Computed values

Calculations on calcite-type CNiO₃ with DFT (PBEsol) yield a lattice constant a of 4.575 Å, a lattice constant c of 14.48 Å, a density of 4.508 g/cm³, a mean distance to the nearest neighbour of 1.444 Å, a shortest distance from Ni to its first shell of neighbours of 2.046 Å and a longest distance from Ni to its first shell of neighbours of 2.046 Å. When it is measured, a = 4.608, c = 14.805 Å (calcite type) and the density is 4.389 g/cm³ (rhombohedral).
With DFT (PBE), we obtain for GeO₇SiY₂ (Pm, no. 6) (biaxially strained by -1% in the (001) plane) a lattice constant a of 5.157 Å, a lattice constant b of 8.076 Å, a lattice constant c of 7.585 Å, a density of 4.369 g/cm³, a mean distance to the nearest neighbour of 1.784 Å and a shortest distance from Y to its first shell of neighbours of 2.206 Å.
Calculations on Bi₂InSbTe₆ (R3m, no. 160) (biaxially strained by -1.2% in the (0001) plane) with PBE+D3(BJ) yield a lattice constant a of 4.275 Å, a lattice constant c of 60.32 Å, a density of 7.412 g/cm³, a mean distance to the nearest neighbour of 3.030 Å, a shortest distance from Te to its first shell of neighbours of 2.902 Å and a longest distance from Te to its first shell of neighbours of 3.236 Å.
Calculations on AsBaLi (P6̄m2, no. 187) with DFT (PBEsol) yield a lattice constant a of 4.493 Å, a lattice constant c of 4.537 Å, a density of 4.588 g/cm³ and a mean distance to the nearest neighbour of 2.878 Å.
With DFT (PBEsol), we obtain for BaO₃Ti (Amm2, no. 38) a lattice constant a of 3.961 Å, a lattice constant b of 5.684 Å, a lattice constant c of 5.707 Å, a density of 6.028 g/cm³, a mean distance to the nearest neighbour of 2.071 Å and a shortest distance from Ti to another atom of 1.867 Å. When BaO3Ti (Amm2) is measured, a = 3.99, b = 5.669, c = 5.682 Å (diffraction, on the paper's own axes). When BaO3Ti (P4mm) is measured, the density is 6.02 g/cm³ (300 K).
Calculations on delafossite AgAlO2 (R-3m) (-3.6% uniaxial strain along [0001]) with DFT (PBEsol) yield a lattice constant a of 2.906 Å, a lattice constant c of 17.61 Å, a density of 6.451 g/cm³, a mean distance to the nearest neighbour of 1.938 Å, a shortest distance from Al to its first shell of neighbours of 1.911 Å and a longest distance from Al to its first shell of neighbours of 1.911 Å. Experimentally, unstrained AgAlO2 (3-layer polytype, R-3m) has a = 2.89, c = 18.27 Å (powder).
With DFT (PBEsol), we obtain for ordered NbAs₀.₅P₀.₅ (Pc, no. 7) (uniaxial strain ∥ [001]: -0.75%) a lattice constant a of 4.787 Å, a lattice constant b of 4.789 Å, a lattice constant c of 6.156 Å, a density of 7.431 g/cm³, a mean distance to the nearest neighbour of 2.539 Å and a shortest distance from P to its first shell of neighbours of 2.527 Å.
With r2SCAN meta-GGA, we obtain for CdHgTe₃Zn (Imm2, no. 44) (biaxially strained by -3% in the (001) plane) a lattice constant a of 4.384 Å, a lattice constant b of 4.393 Å, a lattice constant c of 20.07 Å, a density of 6.542 g/cm³, a mean distance to the nearest neighbour of 2.731 Å and a shortest distance from Te to its first shell of neighbours of 2.652 Å.